Computed values

* CuGa₄AlTe₈ (space group P4̄2m): r2SCAN atomic volume 30.5 A^3/atom
* Al₆N₂P₃As (space group P3m1): MACE-MPA-0+D3(BJ) (machine-learned potential) atomic volume 17.0 A^3/atom
* Cu₄Hg₂SiGeS₄Se₄ (space group P1): r2SCAN atomic volume 21.2 A^3/atom
* SnReTe₄ (space group P2/m): optB88-vdW atomic volume 29.9 A^3/atom
* Ta2Ag9Ni (space group P4/mmm): MACE-MPA-0 (machine-learned potential) atomic volume 17.4 A^3/atom
* Au₂HgSiS₂Se₂ (space group Fmm2): r2SCAN atomic volume 23.8 A^3/atom
* CO2 (space group P42/mnm), at 0.5 GPa: rVV10 atomic volume 13.4 A^3/atom; vs measured: CO2 (Pa-3) at ambient pressure: volume = 14.82 Å³/atom (150 K, diffraction)
* Co₂Pt₂NiAl (space group C2/m), +3% uniaxial strain along [001]: PBEsol atomic volume 12.6 A^3/atom
* YNbN₂ (space group P3m1), P3m1 order with 12% unlike pairs: r2SCAN atomic volume 12.4 A^3/atom
* Zr2IrNiGe4 (space group Pm): r2SCAN atomic volume 17.3 A^3/atom
* LaPt₄Al₂ (space group I4/mmm): MACE-MPA-0 (machine-learned potential) atomic volume 17.8 A^3/atom
* Y₅PAs₄ (space group Immm), +1.6% biaxial strain in the (001) plane: PBEsol atomic volume 23.9 A^3/atom
* SrSiO3 (space group Pm-3m), -0.5% biaxial strain in the (001) plane: r2SCAN0 atomic volume 9.6 A^3/atom; vs measured: unstrained SrSiO3 (C2/c): volume = 14.92 Å³/atom (293 K, diffraction)
* Zr₂Ti₂Hg (space group Cmmm): PET-OMat-S (machine-learned potential) atomic volume 20.4 A^3/atom
* Mn₂FeGa (space group P4/mmm): PBEsol atomic volume 11.6 A^3/atom
* Bi2Si3O9 (space group P63/m): r2SCAN+D3(BJ) atomic volume 13.5 A^3/atom
* FeNi5Pt (space group Imm2): SevenNet-0 (machine-learned potential) atomic volume 11.7 A^3/atom
* TiSi₄C₅ (space group R3m): PBEsol atomic volume 10.8 A^3/atom
* HfZrCu₂Ga₂ (space group P6̄m2), +1% uniaxial strain along [0001]: BEEF-vdW atomic volume 16.8 A^3/atom
* zincblende HgTe: B1WC atomic volume 34.1 A^3/atom; vs measured: volume = 34.01 Å³/atom (diffraction)
* TiZnIn (space group P6₃/mmc): r2SCAN atomic volume 17.5 A^3/atom
* Ba₃Nb₂TiO₉ (space group P3̄m1): r2SCAN atomic volume 13.4 A^3/atom
* In₃P₂As (space group I4/mmm): AM05 atomic volume 21.1 A^3/atom
* Ga6AsP5 (space group C222): r2SCAN atomic volume 20.6 A^3/atom
* InSc₄N₅ (space group I4/m), +0.75% biaxial strain in the (001) plane: PBEsol atomic volume 11.6 A^3/atom
* In₂Ga₂BAs₅ (space group R3m): PET-OMAD-S (machine-learned potential) atomic volume 23.0 A^3/atom
* TaPt3 (space group Pm-3m), -1% biaxial strain in the (110) plane: TM atomic volume 15.4 A^3/atom; vs measured: unstrained TaPt3 (Pmmn): volume = 15.39 Å³/atom (diffraction)
* L12 MnPt₃: SCAN+rVV10 atomic volume 14.4 A^3/atom; vs measured: volume = 14.83 Å³/atom (diffraction)
* VCr₂InB₄ (space group Pmmm): PBEsol atomic volume 9.5 A^3/atom
* Mg₃CdZn₃O₇ (space group R3m), +2.4% biaxial strain in the (0001) plane: MACE-MPA-0 (machine-learned potential) atomic volume 13.3 A^3/atom
* C2H6Zn (space group P21/c), at 1 GPa: rVV10 atomic volume 8.8 A^3/atom; vs measured: C2H6Zn (P21/c) at ambient pressure: volume = 10.61 Å³/atom (150 K, diffraction)
* TiTaV₂C₄ (space group C2/m): PET-OMat-S (machine-learned potential) atomic volume 9.9 A^3/atom